At the MACE-MPA-0+D3(BJ) (machine-learned potential) level, AuCu7O4 (P2/m) shows an atomic volume of 13.2 Å³ per atom.
According to MACE-MPA-0 (machine-learned potential), Ga4PAs2Sb (Pmm2) has a B0 of 61 GPa.
According to DFT (PBEsol), BaCd2P2 (P-3m1) (+0.8% biaxial strain in the (0001) plane) (remark: doubtful) has an electron band mass of 0.06 m_e.
At the DFT-LDA level, ordered Sn0.25Si0.75 (R-3m) (on the lattice of GeSi3) (remark: without LO-TO splitting) shows a highest optical phonon frequency at Γ of 560 cm⁻¹.
According to vdW-DF2, SZO (Cm) (on the lattice of CaZrO3) has a harmonic average of the effective mass of holes over crystal directions of 3.158 m_e.
According to rev-vdW-DF2, Hf2SeSH4 (P4/mmm) has a formation energy of -0.34 eV/atom.
According to PBE+U, BaSr3Mn4O12 (P-6m2) has an atomic volume of 12.4 Å³ per atom.
According to AM05, Ti4C3N (R-3m) (-0.75% biaxial strain in the (0001) plane) has an atomic volume of 9.6 Å³ per atom.
At the DFT-LDA level, cubic scandium mononitride (remark: without LO-TO splitting) shows a highest optical phonon frequency at Γ of 313 cm⁻¹. In experiments on ScN (Fm-3m), the highest zone-centre phonon is 340.7 cm⁻¹ (film, spectroscopic ellipsometry).
At the DFT (PBE) level, Ga2AlAs3 (Imm2) (-0.8% uniaxial strain along [010]) shows a harmonic average of the effective mass of holes over crystal directions of 0.108 m_e, a strain-induced change in total energy of 0.536 meV/atom and a stress along the uniaxial loading direction (positive for tension) of -0.851 GPa.
According to DFT (PBEsol), Li2AuSn (F-43m) (-2.4% biaxial strain in the (111) plane) has a DOS near EF (about ±0.2 eV) of 0.242 states/eV per atom, a mean magnitude of the group velocity on the Fermi surface of 10.57 10⁵ m/s, a strain-induced change in total energy of 9.803 meV/atom and an average in-plane stress (tensile positive) of -3.825 GPa.
According to DFT (PBE), ScTiN2 (Pmmn) has an atomic volume of 10.4 Å³ per atom.
According to LAK, CaCu2Si2 (I4/mmm) has an atomic volume of 16.5 Å³ per atom. In the lab, CaCu2Si2 (I4/mmm) shows a volume of 16.32 Å³/atom (diffraction).
According to SevenNet-l3i5 (machine-learned potential), ScGa2AlO6 (R3) has a modulus of rigidity (Hill average) of 85.08 GPa, a modulus of elasticity (Hill average) of 222.4 GPa, a second-order elastic constant C11 of 342.6 GPa, a second-order elastic constant C12 of 163.4 GPa, a second-order elastic constant C13 of 110.3 GPa and a second-order elastic constant C33 of 293.3 GPa.
At the MS2 level, CO2 (P6422) (remark: doubtful: it includes the strain energy of another functional's geometry) shows a formation energy of -0.55 eV/atom.
According to MACE-MPA-0 (machine-learned potential), ordered Mg0.75Zn0.25O (C2/m) has a B0 of 154 GPa.